Computed values

When Co6Hf2C (No. 225) is calculated with DFT-LDA, the calculated E_gap is 0.00 eV.
When Si5H10N2Te2 (No. 15) (at 6 gigapascals) is calculated with sX-LDA, the calculated E_gap is 2.32 eV.
When ZrTiSnS6 (P3m1) is calculated with r²SCAN0, the calculated E_gap is 2.19 eV.
We ran HSE06 hybrid DFT on delafossite silver aluminate (No. 166) (uniaxial [1-100] strain of -2.4%, laterally clamped) and found that its calculated E_gap is 2.85 eV. In the lab, unstrained AgAlO2 (3-layer polytype, R-3m) shows a band gap of 3.2 eV (powder, diffuse reflectance).
When ordered In0.125Al0.875As0.875Sb0.125 (No. 8) is calculated with HSE06 hybrid DFT, the calculated E_gap is 1.84 eV.
We ran r2SCAN meta-GGA on ordered MgTe0.75S0.25 (No. 38) and found that its calculated E_gap is 2.28 eV.
When ordered Sr0.5Ca0.5Mg2Al2N4 (No. 1) ((001) in-plane biaxial strain of +2.25%) is calculated with HSE06 hybrid DFT, the calculated E_gap is 3.38 eV.
When In2AlS4 (I-4) (on the lattice of In2AlSe4) is calculated with r2SCAN meta-GGA, the calculated E_gap is 0.00 eV.